DFT results

| compound | symmetry | system | theory | remark | result | observed |
|---|---|---|---|---|---|---|
| PtTe | R-3m | - | DFT-r2SCAN | - | average DOS within approximately ±0.2 eV of the Fermi level 0.458 states/eV per atom; average Fermi velocity 8.564 10⁵ m/s | - |
| Zr2Hf3N5 | R-3m | neutral point defect V_N (site 2 of 3), supercell size: 30 atoms | DFT-PBE | - | avg. 1NN radial relaxation around the defect (+ outward, − inward) 0.050 Å; maximum atomic displacement in the host lattice 0.062 Å | - |
| TaSTe(001) | I-4m2 | film thickness 10.4 Å | DFT-r2SCAN | doubtful: it includes the strain energy of another functional's geometry | surface formation energy 0.25 J m-2 | - |
| YCBr | C2/m | sheet, 2 layers | PBE+D3(BJ) | - | work function Φ 4.54 eV | - |
| In2Ga | Fmmm | - | DFT-PBEsol | - | average DOS within approximately ±0.2 eV of the Fermi level 0.386 states/eV per atom; average Fermi velocity 12.18 10⁵ m/s | - |
| AlPd2(010) | Pnma | film thickness 6.2 Å | SevenNet-0 (machine-learned potential) | - | surface formation energy 1.43 J m-2 | - |
| Ga3Fe | P4_2/mnm | - | DFT-PBEsol | - | a 6.202 Å; lattice parameter c 6.480 Å | a = 6.253, c = 6.546 Å (1.5 K, neutron powder diffraction) |
| HfZrO3Te | - | neutral Hf vacancy in a sheet, 24-atom cell | DFT-PBEsol | - | out-of-plane distance between the outermost atoms 5.936 Å; avg. 1NN radial relaxation around the defect (+ outward, − inward) 0.214 Å; maximum atomic displacement in the host lattice 0.274 Å | - |
| ReMo3Te8 | Pmm2 | - | rVV10 | - | average DOS within approximately ±0.4 eV of the Fermi level 0.257 states/eV per atom | - |
| Co2CaP2 | I4/mmm | neutral point defect V_Ca, supercell size: 25 atoms | DFT (LDA) | - | average DOS within approximately ±0.4 eV of the Fermi level 0.710 states/eV per atom; spin polarisation in the vicinity of the Fermi level 4.63 %; cell spin magnetic moment 4.976 μ_B; largest on-site spin moment 0.474 μ_B | - |
| GaInPSb | P3m1 | point defect Cd_In, 1 out of 9 | r²SCAN+D3(BJ) | - | average DOS within approximately ±0.4 eV of the Fermi level 0.144 states/eV per atom | - |
| rutile-type ZrO2 | - | - | HSE06@PBE | - | theoretical Eg 5.53 eV | ZrO2 (phase not stated): band gap = 5.8 eV (indirect) |
| In3Ga3Sb2As4 | Cm | (010) surface, 12.8 Å film | PBEsol0 | - | theoretical lowest direct band-gap energy E_dir 1.664 eV | - |
| SnCd2O4 | - | (010)-cut slab, thickness: approx. 10 Å | DFT-PBEsol | - | E_vac − E_VBM 5.94 eV | - |
| MoWGe2Si2 | P4mm | - | DFT-PBE | - | average DOS within approximately ±0.4 eV of the Fermi level 0.204 states/eV per atom | - |
| SnGeBi4Te8 | C2/m | sheet, 1 layer | rev-vdW-DF2 | - | E_vac − E_VBM 5.15 eV | - |